DFT results

Crystal, Symmetry, Case, Functional, Result, lab value
PdPtTa2, Cmmm, "ε_biax = +1.5% in the (001) plane, all other strains zero", LAK, "near-Fermi-level density of states (DOS, window half-width ≈ 0.2 eV) 0.621 states/eV per atom; average Fermi velocity 5.413 10⁵ m/s; average in-plane normal stress (+ tensile, − compressive) 7.368 GPa", -
LaLiAuAg, R3m, on the lattice of LaPdAuAg, DFT (LDA), "near-Fermi-level density of states (DOS, window half-width ≈ 0.2 eV) 0.905 states/eV per atom; average Fermi velocity 2.544 10⁵ m/s", -
VB2, R-3m, on the lattice of CrB2, vdW-DF-cx, "near-Fermi-level density of states (DOS, window half-width ≈ 0.2 eV) 0.172 states/eV per atom", -
AlNiZn, P42/mmc, -, DFT-HSE06, "near-Fermi-level density of states (DOS, window half-width ≈ 0.2 eV) 0.281 states/eV per atom; polycrystalline shear modulus in the Voigt-Reuss-Hill approximation 62.39 GPa; isotropic Young's modulus in the Voigt–Reuss–Hill (VRH) scheme 158.2 GPa; stiffness matrix element C11 221.9 GPa; stiffness matrix element C12 33.09 GPa; stiffness matrix element C13 64.97 GPa", -
BaPdCuGa, R3m, +3% biaxial strain in the (0001) plane, DFT-PBEsol, "near-Fermi-level density of states (DOS, window half-width ≈ 0.2 eV) 0.591 states/eV per atom; average Fermi velocity 5.029 10⁵ m/s; E_strained − E_unstrained 20.27 meV/atom; average in-plane normal stress (+ tensile, − compressive) 4.573 GPa", -
MoTa3, Cmcm, -, DFT-PBEsol, "near-Fermi-level density of states (DOS, window half-width ≈ 0.2 eV) 1.010 states/eV per atom", -
Ir3Ru, Cmmm, -, r2SCAN+SOC, "near-Fermi-level density of states (DOS, window half-width ≈ 0.2 eV) 0.863 states/eV per atom; average Fermi velocity 6.599 10⁵ m/s", -
B19 PtV, Pmma, -, optB88-vdW, "near-Fermi-level density of states (DOS, window half-width ≈ 0.2 eV) 1.042 states/eV per atom; average Fermi velocity 3.161 10⁵ m/s", -
BaGa3Al, I4mm, -, DFT-r2SCAN, "near-Fermi-level density of states (DOS, window half-width ≈ 0.2 eV) 0.279 states/eV per atom", -
BGa2InPSb3, Cm, in the InGa2BAs3P lattice, DFT-HSE06, "near-Fermi-level density of states (DOS, window half-width ≈ 0.2 eV) 0.046 states/eV per atom", -
Hg2Ga2S3Se, Cm, -, rVV10, "near-Fermi-level density of states (DOS, window half-width ≈ 0.2 eV) 0.437 states/eV per atom", -
AlZn4, C2/m, -, DFT-HSE06, "near-Fermi-level density of states (DOS, window half-width ≈ 0.2 eV) 0.259 states/eV per atom", -
CaPt3SrZn, R3m, at 5 gigapascals, AM05, "near-Fermi-level density of states (DOS, window half-width ≈ 0.2 eV) 0.272 states/eV per atom", -
BaGeMn, P4/nmm, at 2 gigapascals, LDA+SOC, "near-Fermi-level density of states (DOS, window half-width ≈ 0.2 eV) 0.998 states/eV per atom; maximum atom-resolved spin moment 2.147 μB; largest magnitude of the atomic orbital moment μ_L 0.030 μB", "BaGeMn (P4/nmm) at ambient pressure: ordered moment 3.7 μB (for Mn, by neutron diffraction)"
Sn, Pm-3n, -, PBEsol+D3(BJ), "near-Fermi-level density of states (DOS, window half-width ≈ 0.2 eV) 0.562 states/eV per atom", -
S2Se4Ti3, P3m1, (0001) in-plane biaxial strain of -1%, rVV10, "near-Fermi-level density of states (DOS, window half-width ≈ 0.2 eV) 0.301 states/eV per atom; E_strained − E_unstrained 1.778 meV/atom; average in-plane normal stress (+ tensile, − compressive) -1.363 GPa", -